According to PBEsol, TaBSn2 [P3m1] (remark: without LO-TO splitting) has a highest zone-center phonon frequency of 457 cm-1. According to PBEsol, TiWC [P3m1] (at a pressure of 2.5 GPa) (remark: without LO-TO splitting) has a highest zone-center phonon frequency of 697 cm-1. At the PET-OMAD-S (machine-learned potential) level, Al3PAs2 [Imm2] (remark: without LO-TO splitting) shows a highest zone-center phonon frequency of 413 cm-1. At the PBE level, Ba2AgSb [Fm-3m] (sheared by +1.12% between the [110] and [001] axes) (remark: without LO-TO splitting) shows a highest zone-center phonon frequency of 89 cm-1. When WSSe (Janus 2H-type monolayer, P3m1) is measured, the highest zone-centre phonon is 420 cm⁻¹ (monolayer, 298 K, Raman). At the PBE+D3(BJ) level, WSSe [P-3m1] (remark: without LO-TO splitting) shows a highest zone-center phonon frequency of 421 cm-1. According to Stillinger-Weber (force field), ordered Cd0.5Hg0.5S [R3m] (uniaxial strain ε = +0.5% along [11-20]) (remark: without LO-TO splitting) has a highest zone-center phonon frequency of 370 cm-1. Measurements on GaSb (F-43m) find a highest zone-centre phonon of 225.6 cm⁻¹ (zinc blende, Raman scattering). At the SevenNet-l3i5 (machine-learned potential) level, GaSb-I (remark: without LO-TO splitting) shows a highest zone-center phonon frequency of 175 cm-1. At the PBE level, rock-salt VC (remark: without LO-TO splitting) shows a highest zone-center phonon frequency of 544 cm-1. According to MACE-MPA-0 (machine-learned potential), ordered Sn1.5Ge2.5C [Imm2] (remark: without LO-TO splitting) has a highest zone-center phonon frequency of 424 cm-1. Measurements on unstrained Si (Fd-3m) find a highest zone-centre phonon of 523 cm⁻¹ (298 K, Raman scattering). At the PBE level, type-VIII clathrate Si (uniaxial strain ε = +3.6% along [001]) (remark: without LO-TO splitting) shows a highest zone-center phonon frequency of 498 cm-1. According to LDA, WSeTe [P-6m2] (ε_biax = +1.5% in the (0001) plane) (remark: without LO-TO splitting) has a highest zone-center phonon frequency of 292 cm-1. According to MACE-MPA-0 (machine-learned potential), RuNiSi2 [P21] (-3% uniaxial strain along [001], other dimensions held) (remark: without LO-TO splitting) has a highest zone-center phonon frequency of 400 cm-1. At the PBEsol level, ordered Mg0.5Zn0.5O [C2/m] (remark: without LO-TO splitting) shows a highest zone-center phonon frequency of 569 cm-1. According to PBEsol, SrB6 [Pm-3m] (uniaxial strain ε = -2.4% along [110]) (remark: without LO-TO splitting) has a highest zone-center phonon frequency of 1245 cm-1. At the r2SCAN level, AlB2-type ScB2 [P6/mmm] (under uniaxial strain of -1.5% in the [1-100] direction, other dimensions fixed) (remark: without LO-TO splitting) shows a highest zone-center phonon frequency of 796 cm-1. According to LDA, ZrTe2 [P-3m1] (remark: without LO-TO splitting) has a highest zone-center phonon frequency of 223 cm-1.